Comparing methods with experiment: longitudinal speed of sound

In (I4/mmm)
- calculated, LDA: 2.79 km/s
- calculated, vdW-DF2: 1.99 km/s
- calculated, vdW-DF3-opt2: 2.6 km/s
- calculated, PBEsol: 2.603 km/s
- calculated, PBE: 2.401 km/s
- calculated, r2SCAN: 2.61 km/s
- calculated, rev-vdW-DF2: 2.57 km/s
- calculated, revPBE: 2.37 km/s
- lab: 2.56 km/s (polycrystal, 293 K)
- lab: 2.6 km/s (solid, probably near melting point)

HgTe (F-43m)
- calculated, WC: 2.767 km/s
- calculated, MACE-MPA-0 (machine-learned potential): 2.796 km/s
- calculated, PBEsol: 2.781 km/s
- calculated, PET-OMat-S+D3(BJ) (machine-learned potential): 2.84 km/s
- calculated, Stillinger-Weber (force field): 2.759 km/s
- calculated, LDA: 2.868 km/s
- calculated, PBE: 2.642 km/s
- calculated, r2SCAN: 2.756 km/s
- lab: 2.76 km/s (298 K)

alpha-Ti (P63/mmc)
- calculated, r2SCAN: 6.394 km/s
- calculated, r2SCAN+rVV10: 6.43 km/s
- calculated, LDA: 6.13 km/s
- calculated, EAM (force field): 5.923 km/s
- calculated, PBEsol: 6.123 km/s
- calculated, PBE: 6.128 km/s
- calculated, revTPSS: 6.38 km/s
- calculated, PBE+D3: 6.23 km/s
- lab: 6100 m/s, or 6.1 km/s (typical value)
- lab: 6.07 km/s (polycrystal, 295 K)
- lab: 6.004 km/s (polycrystal, 298 K, ultrasonic)

BaAg2SnSe4 (I222)
- calculated, r2SCAN+rVV10: 3.12 km/s
- lab: 2736 m/s, or 2.736 km/s

CoTiO3 (R-3)
- calculated, r2SCAN+U: 7.72 km/s
- lab: 7.37 km/s (ilmenite structure, polycrystal)

rock-salt RbBr
- calculated, PBE: 2.53 km/s
- calculated, LDA: 2.819 km/s
- calculated, r2SCAN+rVV10: 2.74 km/s
- calculated, PET-OMAD-S (machine-learned potential): 2.505 km/s
- calculated, r2SCAN: 2.66 km/s
- calculated, RPBE: 2.37 km/s
- calculated, rVV10: 2.76 km/s
- calculated, PBEsol: 2.603 km/s
- lab: 2.587 km/s (NaCl structure, polycrystal, derived from elastic constants and density, VRH average)
- lab: 2.58 km/s (298 K)
- lab: 2.591 km/s (isotropic speed)
- lab: 2.59 km/s (at 298 K)

SiO2 (P6222)
- calculated, BKS (force field): 9.216 km/s
- calculated, PBE: 8.577 km/s
- calculated, rev-vdW-DF2: 8.999 km/s
- calculated, CHGNet 0.3.0 (machine-learned potential): 8.606 km/s
- calculated, MACE-MPA-0 (machine-learned potential): 8.874 km/s
- calculated, SevenNet-0 (machine-learned potential): 8.637 km/s
- lab: 6.964 km/s (β-quartz, single crystal, 1000 K, Hill average from single-crystal constants, resonance)

beta-CaSiO3 (P-1)
- calculated, r2SCAN: 7.65 km/s
- lab: 7.48 km/s (wollastonite)

hcp Lu
- calculated, LDA: 3.08 km/s
- calculated, AM05: 3.04 km/s
- calculated, PBEsol: 3.048 km/s
- calculated, r2SCAN: 2.951 km/s
- calculated, PET-OMat-S (machine-learned potential): 2.736 km/s
- calculated, rVV10: 3.06 km/s
- calculated, PBE: 3 km/s
- calculated, r2SCAN+rVV10: 3.13 km/s
- lab: 2.765 km/s (293 K)

HoRh4B4 (P42/nmc)
- calculated, r2SCAN: 6.22 km/s
- lab: 5.4 km/s (polycrystal, ultrasonic pulse echo)

orthorhombic MgSiN2 (Pna21)
- calculated, r2SCAN: 10.4 km/s
- calculated, r2SCAN, from the elastic constants: 10.36 km/s
- lab: 10.33 km/s (polycrystal)

Cr (Im-3m)
- calculated, BEEF-vdW: 6.7 km/s
- calculated, OFR2: 6.78 km/s
- calculated, PBE: 7.575 km/s
- calculated, r2SCAN: 7.734 km/s
- calculated, vdW-DF3-opt2: 7.22 km/s
- calculated, MEAM (force field): 7.032 km/s
- calculated, LDA: 7.766 km/s
- calculated, revPBE+D3: 7.34 km/s
- lab: 6.6 km/s (ultrasonic)
- lab: 6608 m/s, or 6.608 km/s (293 K)
- lab: 6850 m/s, or 6.85 km/s (A2 (bcc), 323 K)